Computed values

LaAg (Cmcm, No. 63) was studied in DFT (r2SCAN), where its volume per atom equals 28.7 Å^3/atom. In the lab, LaAg (Pm-3m) shows a volume of 26.58 Å³/atom (diffraction).